When H6LaNi in R-3m is calculated with DFT-r2SCAN, the theoretical density is 4.72 g cm⁻³, the decomposition energy ΔEd (compound minus competing phases) is 123 meV atom⁻¹, the cohesive energy of the solid is 3.13 eV/atom and the DOS at the Fermi level is 0.22 per eV per atom.

When TbPdCuP2 in I-4m2 is calculated with DFT-r2SCAN, the cell volume per atom is 16 Å³/atom.

We ran r²SCAN+rVV10 on HgZnCl4 in I-4 and found that its cell volume per atom is 26 Å³/atom.

We ran phonons alone in PBEsol, at 300 K on Ge4KY in P-3m1 and found that its 300 K mean free path of conduction electrons is 15.9 nm.

We ran DFT-PBEsol on Pd3Ti in I4/mmm and found that its magnetic moment per atom is 0.0 μ_B/atom.

When CuI (γ, F-43m) is measured, the hole mass is 1.4 m_e. When CuI in P3m1 is calculated with r²SCAN+D4, the minimum VB1–VB2 splitting over states near the VBM is 0.00 eV, the lowest hole effective mass in any crystal direction is 1.98 m0, the effective hole mass mh* along the direction of largest mass is 4.81 m0, the VB1–VB2 splitting at the VBM is 0.00 eV, the highest conduction- or valence-band effective mass m* in any direction is 4.81 m0 and the max(m*_DOS,e, m*_DOS,h) is 3.64 m0.

We ran DD-r²SCANH with spin-orbit coupling on cubic double perovskite BiCs2F6Na and found that its theoretical bandgap energy is 7.7 eV.

When O6Ra2SnTi in Fm-3m is calculated with DFT-HSE06, the theoretical bandgap energy is 4.2 eV.

We ran r²SCAN, for one domain at 0 K on KZn(CO3)F in P-6 and found that its absolute value of the piezoelectric charge constant d33 along the c axis is 0.0 pC/N.

We ran r²SCAN+D3 on BiNbO4 in Cc and found that its magnetic moment per atom is 0.0 μ_B/atom.

As measured, PtV3 (Pm-3n) has a volume of 13.95 Å³/atom (diffraction). We ran DFT-r2SCAN on PtV3 in P4/mmm and found that its cell volume per atom is 14 Å³/atom.

When HgNSc3 in Pm-3m is calculated with r²SCAN+rVV10, the cell volume per atom is 17 Å³/atom.

We ran DFT-r2SCAN on BaPtSn3 in I4mm and found that its flat-surface solar absorptance is 42 %, its negative of the ratio of the real to the imaginary part of the permittivity at 800 nm is 0.00, its reflectance R at λ = 800 nm is 54 %, its daylight transmittance at a film thickness of 10 nm is 21 % and its 800 nm reflectivity contrast between light polarizations is 2 points.

Measurements on AgAlS2 (I-42d) find a band gap of 3.13 eV (single crystal, room-temperature gap). When chalcopyrite AgAlS2 in I-42d is calculated with G₀W₀@r²SCAN, the minimum direct gap from r²SCAN-based G₀W₀ is 3.44 eV and the minimum direct gap minus fundamental gap from G0W0 on top of r2SCAN is 0.00 eV.

We ran DFT-HSE06 on Br2LiO4Sb3 in P1 and found that its theoretical bandgap energy is 3.3 eV.

We ran DFT-r2SCAN on Lu2PS in P4/mmm and found that its r2SCAN resistivity of a square wire of width 8 nm at room temperature is 25.2 μΩ-cm.

When CuKO2 in Cmcm is calculated with r²SCAN, from the elastic constants, the vL (polycrystal) is 4.53 km s⁻¹, the S-wave velocity VS of the polycrystalline aggregate is 2.43 km s⁻¹ and the Debye characteristic temperature from elastic data is 269 K.

We ran r²SCAN+U on Tl2NiMnO6 in P21/m and found that its cell volume per atom is 11 Å³/atom.

We ran a learned potential, on a structure that the potential relaxed and DFT didn't on Hf2S2Se in C2/c and found that its volume after relaxation with a machine-learning interatomic potential instead of DFT is 21.17 Å³/atom, its MLIP formation energy (MLIP-relaxed structure, no DFT relaxation) is -1.580 eV/atom and its machine-learned force field energy above the hull of competing phases (MLFF-optimised geometry, not optimised by DFT) is 132 meV atom⁻¹.

When RbNaMgTiO4 in I-4 is calculated with DFT-PBEsol, the formation enthalpy is -2.5 eV/atom.

When CaGeO3 perovskite in Pnma is calculated with r²SCAN, averaged at 300 K, the average hole effective mass is 2.04 m0.

When Be2CoPt in Fm-3m is calculated with phonons alone in PBEsol, at 300 K, with spin-orbit coupling, the electron-phonon resistivity at room temperature (SOC included) is 3.27 μΩ-cm and the electron mean free path at room temperature including spin-orbit coupling is 29.1 nm.

We ran r²SCAN with independent particles and G0W0's gap on LiMoO6Ta in P21/c (gap: G0W0, wavelength: 285, thickness: 500) and found that its difference in optical absorption threshold between polarizations is 0.13 eV, its absorption coefficient at 285 nm is 25.73 per μm, its photovoltaic efficiency limit for an absorber thickness of 500 nm is 0.2 %, its ion-clamped dielectric constant within the independent-particle approximation (IPA) is 5.50 and its Abbe value is 16.8.

We ran r²SCAN+rVV10 on 1T-NbSe2 in P-3m1 and found that its magnetic moment per atom is 0.0 μ_B/atom.

We ran r²SCAN+rVV10 on Ba2IIrPd in P-6m2 and found that its theoretical density is 7.23 g cm⁻³, its cohesive energy of the solid is 4.51 eV/atom and its DOS at the Fermi level is 0.23 per eV per atom.

We ran DFT (LDA) on ordered Ta0.5Nb0.5Te2 in P2/m and found that its magnetic moment per atom is 0.0 μ_B/atom.

When KP2Ru2 in I4/mmm is calculated with r²SCAN+rVV10, the magnetic moment per atom is 0.0 μ_B/atom.

We ran DFT-PBE on Ir2LuY in Fm-3m and found that its cell volume per atom is 20 Å³/atom.

We ran DFT-r2SCAN on TiPd7 in Fm-3m and found that its theoretical density is 11.07 g cm⁻³, its decomposition energy ΔEd (compound minus competing phases) is 72 meV atom⁻¹, its cohesive energy of the solid is 4.49 eV/atom and its DOS at the Fermi level is 1.00 per eV per atom.

We ran r²SCAN, with a whole hole on rock salt AgO (element: O, hole: whole) and found that its first inflection point of the O K-edge with a full core hole is 527.9 eV, its O K-edge first-peak energy with a full core hole is 528.4 eV, its absorption cross-section at the first O K-edge peak with a full core hole is 0.804 Mb and its energy of the strongest O K-edge peak (full core hole) is 537.3 eV.

We ran DFT-r2SCAN on CoHf3In2Zr3 in P-62m and found that its theoretical density is 9.55 g cm⁻³, its cohesive energy of the solid is 5.37 eV/atom and its DOS at the Fermi level is 1.053 per eV per atom.

We ran r²SCAN+D4 on INbTe4 in C2/m and found that its minimum VB1–VB2 splitting over states near the VBM is 0.32 eV, its lowest hole effective mass in any crystal direction is 0.27 m0, its effective hole mass mh* along the direction of largest mass is 1.68 m0, its VB1–VB2 splitting at the VBM is 0.41 eV, its intralayer anisotropy factor of me* (largest/smallest) is 14.5 and its minimum in-plane me* is 0.59 m0.